HfCoSn [P6̄2m], spin polarisation off by r2SCAN → average volume per atom 17.0 A^3/atom
L12 UIr₃ by r2SCAN → average volume per atom 16.4 A^3/atom; vs measured: volume 16.45 Å³/atom (diffraction)
vanadium(II) oxide [Cmcm] by r2SCAN+U → average volume per atom 10.0 A^3/atom; vs measured: VO (Fm-3m): volume 8.74 Å³/atom (diffraction)
W₂CoNiSi₂ [C2/m] by r2SCAN → average volume per atom 12.1 A^3/atom
Th6Mn23-type Zr₆Fe₂₃ by r2SCAN → average volume per atom 14.0 A^3/atom; vs measured: volume 13.77 Å³/atom (diffraction)
CdI2-type plumbous iodide by r2SCAN → average volume per atom 45.2 A^3/atom; vs measured: volume 41.79 Å³/atom (diffraction)
Na₃Ti₄F₁₈ [R3̄] by r2SCAN → average volume per atom 17.5 A^3/atom
RhPtBi₃Sb [C2/m] by r2SCAN → average volume per atom 25.3 A^3/atom
BiZnF₆ [R3̄] by r2SCAN → average volume per atom 15.4 A^3/atom
Gd₃W₂B₁₀ [P2/m] by r2SCAN → average volume per atom 11.2 A^3/atom
Ta₂MoCo₃ [R3̄m] by PBE → average volume per atom 13.8 A^3/atom
PdInSn [F4̄3m] by r2SCAN → average volume per atom 22.1 A^3/atom
YPdGa₂ [Cmcm] by PBEsol → average volume per atom 17.9 A^3/atom
Na₂CaGeO₄ [I4̄2m] by r2SCAN → average volume per atom 14.8 A^3/atom
Th₃SiN [Pnma] by r2SCAN → average volume per atom 23.6 A^3/atom
PaSe₂Br [P2₁/m] by optB86b-vdW → average volume per atom 27.5 A^3/atom
P₈Cl [C2/m] by r2SCAN+rVV10 → average volume per atom 20.9 A^3/atom
TiVNi₂Si₂ [P2₁/m], spin polarisation off by r2SCAN → average volume per atom 12.4 A^3/atom
KPbP [R3m] by r2SCAN+rVV10 → average volume per atom 30.8 A^3/atom
MgZrN2 [I41/amd] by r2SCAN → average volume per atom 11.4 A^3/atom
MnPd2 [Pnma] by r2SCAN → average volume per atom 14.9 A^3/atom
Fe₂GaMoO₆ [Pna2₁] by r2SCAN+U → average volume per atom 11.1 A^3/atom
titanous chloride [Pnnm] by PBE → average volume per atom 23.8 A^3/atom; vs measured: TiCl3 (R-3): volume 24.04 Å³/atom (diffraction)
TlYTe₂ [R3̄m] by HSE06 → average volume per atom 34.9 A^3/atom
Co₂CuAl₃ [P3̄m1] by r2SCAN → average volume per atom 12.0 A^3/atom
CsZnBS₃ [Ama2] by r2SCAN → average volume per atom 24.6 A^3/atom
SrAcCo₂O₆ [P4/mmm] by r2SCAN → average volume per atom 11.5 A^3/atom
NO₂I [P4bm] by r2SCAN+D4 → average volume per atom 24.6 A^3/atom
WRe₂Ni [Cmcm] by r2SCAN → average volume per atom 13.9 A^3/atom
K₂Mn₂OS₂ [I4/mmm] by r2SCAN+rVV10 → average volume per atom 19.5 A^3/atom
PdTeI₄ [P2₁/c] by optB86b-vdW → average volume per atom 35.8 A^3/atom
KMgNiF₇ [P1̄] by r2SCAN → average volume per atom 12.5 A^3/atom